Computed values

compound	space group	experiment	theory	result
AlGa3Cu4Te8	P-4	-	r2SCAN+rVV10	magnetization M 0.00 μ_B/atom
Fe6GeTe3	P63/m	-	r2SCAN, with faces that a learned potential relaxed and DFT didn't	E_f (5 nm NP, from slabs relaxed by MLIP, not DFT) 0.122 eV/atom
CuLiNaPO4	P6_2	-	hybrid DFT (HSE06)	atomic volume 13.2 Å^3/atom
CsCuZnHfS4	Ama2	-	r2SCAN+rVV10	rigidity modulus 11 GPa; Young's modulus 27 GPa
zinc-blende MnSe	F-43m	MnSe (F-43m): band gap = 3.4 eV (film)	hybrid DFT (HSE06)	calculated electronic band gap 3.22 eV
LiNi2TiSi2O8	Pc	-	r2SCAN+U	magnetization M 0.00 μ_B/atom
Cu5La6Sb8	P222_1	-	DFT (r2SCAN)	density 7.34 g/cm^3; energy relative to competing phases 16 meV per atom; atomisation energy per atom 4.32 eV/atom; electronic density of states at the Fermi level N(EF) 0.30 per eV per atom
WNbO5	P2/m	-	r2SCAN+U	magnetization M 0.00 μ_B/atom